Computed values

Al7PAs6 in R3m, no. 160, +2% biaxial strain in the (0001) plane by r2SCAN meta-GGA => direction-averaged hole mass mh (harmonic mean) 0.288 m₀, strain energy 9.220 meV per atom, mean in-plane normal stress in the tension-positive convention 3.258 GPa
V4CuTe8 in F-43m, no. 216 by mBEEF => average DOS within approximately ±0.4 eV of the Fermi level 0.464 states/eV per atom, spin polarization P close to the Fermi level 31.20 %, largest local magnetic moment (spin contribution) 1.965 μ_B
C12H12Cl4N2Pd in P-1, no. 2 by DFT (PBEsol) (remark: doubtful: it includes the strain energy of another functional's geometry) => enthalpy of formation -0.20 eV per atom
Hf3Nb2C4 in C2/m, no. 12 by PBEsol+DMFT => calculated band gap 0.00 eV
InGa5Al2As8 in C2, no. 5, at 3 GPa by HSE06 hybrid DFT => calculated Eg^dir 1.659 eV, direction-averaged hole mass mh (harmonic mean) 0.180 m₀
Ni4Pt4Cu in I4/mmm, +3% biaxial strain in the (110) plane, other dimensions held by MACE-MPA-0 (machine-learned potential) => strain energy 29.94 meV per atom, mean in-plane normal stress in the tension-positive convention 11.01 GPa
Pt3AgIn2 in P4/mmm, no. 123 by PET-MAD-S 1.6 (machine-learned potential) => elastic tensor component C44 53.85 GPa, Poisson's ratio (Hill) 0.367, aggregate compressional wave velocity VP 3.622 km/s, transverse sound velocity vt of the polycrystalline aggregate 1.660 km/s, θD from elastic constants 216.0 K
C18H16N2O4 in P-1, no. 2, at 3 GPa by HISS => calculated Eg^dir 3.676 eV, direction-averaged hole mass mh (harmonic mean) 2.462 m₀
BeZrIrAl in F-43m, no. 216 by DFT (PBEsol) => incompressibility 176 GPa
InF (indium(I) fluoride), two-dimensional (2D) nanosheet by DFT-LDA => E_vac − E_VBM 4.78 eV
MnTe in F-43m, +1.5% biaxial strain in the (111) plane by DFT (PBEsol) => atomic volume 30.9 A^3/atom; vs measured: unstrained MnTe (P63/mmc): volume 24.89 Å³/atom (diffraction)
MnAl2Ge in Cmcm, spins ferromagnetic by r2SCAN meta-GGA => magnetization M 0.21 μB per atom
Sr2Pd2Al in Fdd2, no. 43, +2% biaxial strain in the (001) plane, other dimensions held by DFT (PBEsol) => average DOS within approximately ±0.2 eV of the Fermi level 0.541 states/eV per atom, strain energy 6.899 meV per atom, mean in-plane normal stress in the tension-positive convention 2.478 GPa
In8Al2N8BiSb in Pm, no. 6 by HSE06 hybrid DFT => average DOS within approximately ±0.4 eV of the Fermi level 0.097 states/eV per atom
Ca2Ta2O7 (calcium pyrotantalate) in Fd-3m, no. 227, +0.8% uniaxial strain along [111] by r2SCAN meta-GGA => average electron effective mass 0.71 m₀
Ba2CuO2F2 in I4/mmm, no. 139 by r2SCAN meta-GGA => enthalpy of formation -2.88 eV per atom
Fr2AsOF5 in I4mm, no. 107, -0.8% uniaxial strain along [110] by DFT (PBEsol) => atomic volume 21.2 A^3/atom
Cu2InBSe4 in Aem2, no. 39 by PET-OMat-S (machine-learned potential) => transverse sound velocity vt of the polycrystalline aggregate 2.171 km/s, θD from elastic constants 261.5 K
Ti3Co13 in P-6m2, no. 187, at 8 GPa by r2SCAN meta-GGA (remark: doubtful) => a 4.973 Å, unit-cell parameter c 8.211 Å, density ρ 8.590 g/cm^3, avg. NN distance rNN 2.422 Å, min. Ti–1NN distance 2.424 Å, distance from Ti to its farthest first-shell neighbor 2.644 Å
CaPdAgSn2 in F222, F222 order by r2SCAN meta-GGA => atomic volume 23.7 A^3/atom
alpha-divanadium pentoxide, +2.25% shear strain between [010] and [001] by HSE06 hybrid DFT (remark: doubtful: it relaxed to a cell whose proportions differ from the given one's by over 8%) => calculated Eg^dir 4.016 eV, strain energy 0.459 meV per atom, shear stress σs 0.476 GPa; vs measured: unstrained V2O5 (Pmmn): smallest direct gap 2.3 eV (powder, diffuse reflectance)
VCu6In in P4/mmm, no. 123, on the lattice of VPd6In by MACE-MPA-0 (machine-learned potential) => elastic tensor component C44 29.10 GPa, Poisson's ratio (Hill) 0.270, aggregate compressional wave velocity VP 3.264 km/s, transverse sound velocity vt of the polycrystalline aggregate 1.833 km/s, θD from elastic constants 242.5 K
ScTiN2 in P4/mmm, no. 123, on the lattice of ScZrN2 by DFT (PBEsol) => average DOS within approximately ±0.2 eV of the Fermi level 0.336 states/eV per atom, ⟨vF⟩ 5.727 10⁵ m/s
NaO2Cl in C2/c, no. 15 by r2SCAN meta-GGA => average electron effective mass 0.94 m₀
CrTa2Se4 in C2/m, no. 12 by r2SCAN meta-GGA => magnetization M 0.47 μB per atom
Mn4N (tetramanganese nitride) in Pm-3m, no. 221, +1.6% uniaxial strain along [111] by HSE06 hybrid DFT (remark: doubtful) => atomic volume 13.6 A^3/atom; vs measured: unstrained Mn4N (Pm-3m): volume 11.57 Å³/atom (diffraction)
MgGa2Te4 in Aem2, no. 39 by r2SCAN meta-GGA => direction-averaged hole mass mh (harmonic mean) 0.336 m₀, median optical transition energy E_med 4.465 eV, total energy with respect to the I-42m-ordered phase -9.850 meV per atom
BaCaMg4Sb4 in Cmme by DFT-LDA => calculated Eg^dir 0.390 eV
NaLiCrO4 in I-4, no. 82 by GW (G0W0@HSE06) => calculated band gap 6.74 eV
TaNbSSe3 in P-3m1, no. 164, at 8 GPa by rVV10 => elastic tensor component C33 155.4 GPa, elastic tensor component C44 8.75 GPa, Poisson's ratio (Hill) 0.365
BaPbHgO2Cl2 in Cm, no. 8 by MACE-MPA-0 (machine-learned potential) => enthalpy of formation -1.67 eV per atom
Ca4N2Se in Cmcm, no. 63 by SevenNet-0 (machine-learned potential) => enthalpy of formation -1.17 eV per atom